Formula & Symmetry & System & measured & Theory & Remark & Result \\
\hline
SnCdS$_{2}$ & P4/mmm & +2% uniaxial strain parallel to [100] & - & PET-OMAD-S (machine-learned potential) & without LO-TO splitting & highest optical phonon frequency at Γ 200 cm⁻¹ \\
MgZnSe$_{2}$ & P$\bar{4}$m2 & biaxially strained by -0.5% in the (100) plane & - & PBEsol & - & harmonic average of the effective mass of holes over crystal directions 0.335 m₀ \\
TiSi$_{5}$N$_{8}$ & F$\bar{4}$3m & - & - & GFN1-xTB (tight binding) & - & B$_{0}$ 216 GPa \\
ZrCl4 & P2/c & - & - & LDA & - & average electron effective mass 2.17 m₀ \\
ZnCd2WN4 & Pc & +0.75% biaxial strain in the (001) plane & - & PBEsol & - & average volume per atom 14.1 Å^3/atom \\
δ2-molybdenum mononitride & - & -1% uniaxial strain parallel to [1$\bar{1}$00] & unstrained MoN (P63mc): volume = 10.01 Å³/atom (diffraction) & MACE-MPA-0 (machine-learned potential) & - & average volume per atom 9.9 Å^3/atom \\
ZrTaC$_{2}$ & Pmm2 & biaxially strained by -0.5% in the (010) plane & - & MACE-MPA-0 (machine-learned potential) & - & E$_{strain}$ 0.884 meV per atom; average in-plane stress (tensile positive) -2.285 GPa \\
8H-silicon carbide & P6$_{3}$mc & - & SiC (phase not stated): electron mass = 0.6 m_e & LDA & - & average electron effective mass 0.38 m₀ \\
rutile-type iron(II) fluoride & - & keeping the MnF$_{2}$ lattice & unstrained FeF2 (rutile, P42/mnm): ordered moment = 4.05 μB (powder, for Fe, neutron diffraction) & PBE0 & - & calculated minimum vertical band gap 4.589 eV; maximum site-projected spin moment 3.740 μB \\
GaAlTe$_{3}$ & Imma & - & - & PBEsol & - & calculated density 5.782 g/cm³; mean distance to the closest neighbouring atom 2.666 Å; lattice parameter a 7.488 Å; lattice constant b 11.24 Å; cell parameter along the c axis 6.544 Å; average distance from the Te site to its first coordination shell 2.738 Å \\
Hf$_{3}$NbS$_{8}$ & Pm$\bar{3}$m & P = 4.5 GPa & - & PBEsol & - & average volume per atom 18.4 Å^3/atom \\
Zn2PbGeO6 & R3 & - & - & PBEsol & - & calculated density 7.665 g/cm³; mean distance to the closest neighbouring atom 1.959 Å; lattice parameter a 5.239 Å; cell parameter along the c axis 13.85 Å; ⟨d$_{NN}$⟩ (Pb site, 6-fold coordination) 2.201 Å \\
PtAgCu2 & R-3m & on the lattice of NiAgCu2 & - & rSCAN & - & N(E) within ~0.2 eV of E$_{F}$ 0.284 states/eV per atom; average Fermi velocity 10.22 10⁵ m/s \\
FeCoB$_{2}$ & I$\bar{4}$m2 & +0.5% uniaxial strain parallel to [100] & - & PET-OMat-S (machine-learned potential) & - & E$_{strain}$ 0.164 meV per atom; σ (uniaxial, tension positive) 1.346 GPa \\
LiC & Immm & biaxially strained by +1.5% in the (001) plane & - & HSE06@PBE & - & calculated energy band gap 4.69 eV \\
hexagonal tungsten disilicide & P6$_{2}$22 & biaxially strained by -4.5% in the (0001) plane & unstrained WSi2 (I4/mmm): volume = 13.48 Å³/atom (diffraction) & r2SCAN & - & average volume per atom 12.5 Å^3/atom \\